Simulation summary

Q: What does r²SCANh give for Zn16Sn15TeO48 (R3)?
A: The volume is 11.2 Å³ per atom.

Task: estimate the r²SCAN+rVV10 result for AgRhS2 (P3m1).
Answer: volume 17.9 Å³ per atom

Task: estimate the DFT (r2SCAN) result for SrNbO3 (P21/c).
Answer: volume 13.2 Å³ per atom
In the lab, SrNbO3 (Pnma) shows a volume of 13.07 Å³/atom (diffraction).

Q: What does DFT (r2SCAN) give for Rb6Mo2O9 (Fm-3m)?
A: The volume is 23.3 Å³ per atom.

Q: What does DFT (r2SCAN) give for Sc5Si2Sb2 (Cmce)?
A: The volume is 21.5 Å³ per atom.

Q: What does r²SCAN+rVV10 give for Sr9Bi2Te6 (P21/c)?
A: The volume is 38.7 Å³ per atom.

Task: estimate the DFT (r2SCAN) result for Ac6WO12 (R-3).
Answer: volume 17.6 Å³ per atom

Task: estimate the r²SCANh result for SiC (carborundum) (P21).
Answer: volume 10.4 Å³ per atom
Measurements on SiC (R3m) find a volume of 10.33 Å³/atom (diffraction).